Calculated properties

compound	space group	system	theory	remark	cell volume per atom [A^3/atom]	experiment
4H-ZnS	P63mc	started as P63mc	PBEsol	-	19	volume 19.81 Å³/atom (4-layer polytype, diffraction)
NaAg2SbS4	I-42m, No. 121	-	PET-OMAD-S (machine-learned potential)	-	25	-
Re3Fe3Pd2	Amm2, No. 38	-	MACE-MPA-0 (machine-learned potential)	-	14	-
Zr3TiO8	Amm2	-	rigid-ion Morse (force field)	doubtful	11	-
Ir3Te5Se	Cm, No. 8	-0.8% biaxial strain in the (010) plane	PBE	-	24	-
Cs2RbNi2Au5	Amm2, No. 38	-	PBE	-	27	-
CaCoSi2O6 pyroxene	-	+2% uniaxial strain along [010]	rigid-ion Morse (force field)	-	11	unstrained CaCoSi2O6 (C2/c): volume 11.09 Å³/atom (diffraction)
GeSi2	C2/m, No. 12	-3% biaxial strain in the (001) plane	Tersoff (force field)	-	20	-
GaAlBN3	P3m1	-	PET-MAD-S 1.6 (machine-learned potential)	-	9	-
Ta	Im-3m, No. 229	-	PBEsol	-	18	volume 18.06 Å³/atom (diffraction)
Li3BiO4	Pmn2_1, No. 31	-	RPBE	-	13	-
chalcopyrite CuInS2	-	-0.75% uniaxial strain along [110]	PBEsol	-	21	unstrained CuInS2 (I-42d): volume 21.04 Å³/atom (diffraction)
In3P2Sb	I-4m2, No. 119	-	MACE-MPA-0 (machine-learned potential)	-	30	-
V2Ni	Fm-3m, No. 225	at 6 GPa	PBE	-	14	-
GeSi2N4	P2_1/m, No. 11	-1.6% uniaxial strain along [010]	PBEsol	-	11	-
Mn2AgO4	Fd-3m	-	PBE+U	-	12	-
WMoS4	P-6m2, No. 187	+0.5% biaxial strain in the (0001) plane	PBE+D3(BJ)	-	18	-
AlB5N6	P-62m, No. 189	-	GFN1-xTB (tight binding)	-	10	-
SrPbHf2O6	P4/mmm, No. 123	-	optB88-vdW	-	14	-
Ga4Al2P3As3	P3m1, No. 156	-	GFN1-xTB (tight binding)	-	23	-
Mo4S6SeTe	P3m1, No. 156	-	PBE+D3(BJ)	-	18	-
SnGe3Si2N8	Pm, No. 6	+1.6% biaxial strain in the (001) plane	CHGNet 0.3.0 (machine-learned potential)	-	13	-
HfTa2CN2	P3m1, No. 156	-	PBEsol	-	11	-
Cu2PbGeSe4	I-4, No. 82	-3% biaxial strain in the (001) plane	PBE	-	26	-